{"formula": "MoSiC2", "sg": "P63mc", "case": "-1% biaxial strain parallel to (0001)", "xc": "GGA-PBE", "density of states within about 0.2 eV of the Fermi level [states/eV per atom]": 0.371}
{"formula": "MgSn3O4", "sg": "P4mm", "case": "at 4 GPa", "xc": "MACE-MPA-0+D3(BJ) (machine-learned potential)", "volume [Å³/atom]": 15.7}
{"formula": "TaWMo2 intermetallic", "sg": "Cmm2", "xc": "RPBE", "density of states within about 0.2 eV of the Fermi level [states/eV per atom]": 0.428, "mean Fermi velocity [10⁵ m/s]": 7.090}
{"formula": "Cd2AsI", "sg": "P3m1", "xc": "PBE+D3(BJ)", "remark": "without LO-TO splitting", "highest zone-center phonon [cm-1]": 207}
{"formula": "LiInO2", "sg": "P4/nmm", "case": "-0.75% biaxial strain in the (001) plane", "xc": "PBE+D3(BJ)", "strain normal to the (001) plane [%]": 0.503}
{"formula": "Sc2YInO6", "sg": "R3", "case": "+0.5% biaxial strain in the (0001) plane", "xc": "DFT-LDA", "energy relative to the unstrained cell [meV/atom]": 0.564, "mean in-plane stress, positive in tension [GPa]": 1.742}
{"formula": "TaCu3Se2S2", "sg": "Cmm2", "case": "+1% biaxial strain parallel to (001)", "xc": "DFT-LDA", "computed band gap [eV]": 1.57}
{"formula": "lanthanum lutetium aluminum oxide LaLuAl2O6", "sg": "Pmma", "case": "-3.6% biaxial strain parallel to (010)", "xc": "GGA-PBE", "longest distance from Lu to its first shell of neighbours [Å]": 2.311, "strain normal to the (010) plane [%]": 2.065}
{"formula": "PtSi", "sg": "P213", "experiment": "PtSi (Pnma): volume = 14.79 Å³/atom (diffraction)", "xc": "GGA-PBEsol", "volume [Å³/atom]": 14.7}
{"formula": "magnesium cobalt titanium oxide MgCoTi4O8", "sg": "F-43m", "xc": "GGA-PBEsol", "remark": "doubtful", "density of states within about 0.4 eV of the Fermi level [states/eV per atom]": 0.609, "largest spin moment on one atom [μB]": 1.955}
{"formula": "AlIn2PSb2", "sg": "P3m1", "xc": "PBEsol+D3(BJ)", "formation energy [eV/atom]": -0.02}
{"formula": "K2As2SnS6", "sg": "P-3", "case": "-0.75% uniaxial strain along [11-20]", "xc": "GGA-PBEsol", "mean transverse strain [%]": 0.225}